[revPBE+D3(BJ)] ordered GaSb0.5P0.5 (P-4m2, no. 115) (remark: doubtful: it includes the strain energy of another functional's geometry): energy of mixing ΔE_mix (reference states: GaSb and GaP, both in space group F-43m) = 63.57 meV per atom
[LAK] ordered PtSe0.25S1.75, two-dimensional (2D) nanosheet (remark: doubtful): ionization potential (IP) = 6.72 eV
[r2SCAN+rVV10] In3GaAlP5 (R3m, no. 160), Hg_Ga center, 1 in 4: calculated max. energy gap near E_F = 1.240 eV, calculated energy gap between occupied and unoccupied states = 0.000 eV
[PET-OMAD-S (machine-learned potential)] AuCuSnBi (P3m1, no. 156): atomic volume = 21.7 Å³ per atom
[HSE06@PBE] InGa2AlO6 (R3, no. 146), neutral Ga_Al center, 40-atom cell: calculated max. energy gap near E_F = 4.265 eV, calculated energy gap between occupied and unoccupied states = 4.265 eV
[r2SCAN+rVV10] Pt4GeSi3 (Pm), Co substituting for Pt (site 3 of 4), 1 in 16: electronic density of states near the Fermi level (within about 0.4 eV) = 0.245 states/eV per atom
[PET-OMat-S (machine-learned potential)] Mn3Fe (Pm-3m, no. 221): compression modulus = 178 GPa
[PBE] (101)-oriented HfNbO4 surface (P4/mmm, no. 123), 5.8 Å film: workfunction = 3.71 eV
[HSE06@PBE] Rb2CaH4 (I4/mmm, no. 139): calculated energy gap = 4.47 eV
[PBE+D3(BJ)] Se (P3_121, no. 152): atomic volume = 24.4 Å³ per atom [lab value: volume 27.10 Å³/atom (diffraction)]
[r2SCAN+D3(BJ)] NaBi (P4/mmm), neutral Bi interstitial, 32-atom cell, Bi-rich (remark: doubtful: it includes the strain energy of another functional's geometry): formation enthalpy = 2.01 eV
[PBEsol] In2Ga4ScAlO12 (P1, no. 1): mass density = 5.728 g/cc, mean nearest-neighbour distance = 1.917 angstrom, lattice constant a = 6.188 angstrom, unit-cell edge length b = 6.222 angstrom, lattice parameter c = 6.971 angstrom, average nearest-neighbor distance around Al (CN = 6) = 1.975 angstrom